Simulation summary

NbMoTe4 (space group P-6m2) was studied in rev-vdW-DF2, where its mass density equals 7.472 g/cc, its mean distance to the closest neighbouring atom equals 2.768 Å, its a-axis length equals 3.605 Å, its c equals 13.81 Å and its Nb-site bond length averaged over the 6 nearest neighbours equals 2.792 Å.
Within rev-vdW-DF2, CdI2-type iron(II) bromide is found to have a mass density of 4.917 g/cc, a mean distance to the closest neighbouring atom of 2.603 Å, an a-axis length of 3.676 Å, a c of 6.224 Å and a Fe-site bond length averaged over the 6 nearest neighbours of 2.603 Å. Measurements on FeBr2 (P-3m1) find a density of 4.636 g/cm³ (C6) and a = 3.74 Å (CdI2 type).
orthorhombic Al$_2$Ba$_3$Si$_2$ (space group No. 71) was studied in r²SCAN, where its mass density equals 3.925 g/cc, its mean distance to the closest neighbouring atom equals 2.970 Å, its a-axis length equals 4.306 Å, its cell length b equals 5.141 Å, its c equals 19.96 Å and its Si-site bond length averaged over the 2 nearest neighbours equals 2.545 Å. Experiment gives Al2Ba3Si2 (Immm) a = 4.204, b = 5.081, c = 19.57 Å (diffraction, on the paper's own axes).
Within PBE, cubic lead titanate is found to have a mass density of 8.060 g/cc, a mean distance to the closest neighbouring atom of 2.148 Å, an a-axis length of 3.967 Å and a Pb-site bond length averaged over the 12 nearest neighbours of 2.805 Å. In the lab, it shows a = 3.96 Å (cubic perovskite). In the lab, PbTiO3 (P4mm) shows a density of 7.9 g/cm³ (single crystal).
orthorhombic AlB$_5$As$_6$ (space group No. 38) was studied in rev-vdW-DF2, where its mass density equals 3.735 g/cc, its mean distance to the closest neighbouring atom equals 1.994 Å, its cell length b equals 3.480 Å, its c equals 18.45 Å and its mean distance between the As site and its first-shell neighbors equals 1.993 Å.
Zn2SSe (space group P3m1) (P3m1 order with 12% unlike pairs) was studied in PBEsol, where its mass density equals 4.825 g/cc, its mean distance to the closest neighbouring atom equals 2.365 Å, its a-axis length equals 3.885 Å and its c equals 25.46 Å.
cubic BaSi2 (space group P4132) was studied in PBEsol, where its mass density equals 4.342 g/cc, its mean distance to the closest neighbouring atom equals 2.735 Å, its a-axis length equals 6.664 Å and its Ba-site bond length averaged over the 8 nearest neighbours equals 3.359 Å. Experiment gives BaSi2 (P4132) a = 6.715 Å (SrSi2 type). Experiment gives BaSi2 (orthorhombic BaSi2 type, Pnma) a density of 3.54 g/cm³.
tetragonal Co$_2$GeSi$_2$ (space group No. 139) was studied in PBEsol, where its mass density equals 6.030 g/cc, its mean distance to the closest neighbouring atom equals 2.374 Å, its a-axis length equals 3.818 Å, its c equals 9.318 Å and its Co-site bond length averaged over the 4 nearest neighbours equals 2.232 Å.
Within PBEsol, tetragonal ordered Cd$_{0.5}$Zn$_{0.5}$Te (space group No. 115) is found to have a mass density of 5.803 g/cc, a mean distance to the closest neighbouring atom of 2.685 Å, an a-axis length of 4.428 Å, a c of 6.319 Å and a Zn-site bond length averaged over the 4 nearest neighbours of 2.648 Å.
Within PBE+D3(BJ), MgGeO2 (space group Amm2) is found to have a mass density of 4.624 g/cc, a mean distance to the closest neighbouring atom of 1.995 Å, an a-axis length of 3.018 Å, a cell length b of 3.103 Å, a c of 9.889 Å and a Ge-site bond length averaged over the 5 nearest neighbours of 2.141 Å.
K2CoSe2 (space group Ibam) was studied in PBEsol (remark: not the ground state), where its mass density equals 3.582 g/cc, its mean distance to the closest neighbouring atom equals 2.731 Å, its a-axis length equals 6.892 Å, its cell length b equals 13.04 Å, its c equals 6.088 Å and its K-site bond length averaged over the 10 nearest neighbours equals 3.449 Å.
Within r²SCAN, Hf3Si3As8 (space group C2) is found to have a mass density of 6.487 g/cc, a mean distance to the closest neighbouring atom of 2.448 Å, an a-axis length of 11.81 Å, a cell length b of 8.919 Å, a c of 7.884 Å and a conventional unit cell angle β of 131.3 °.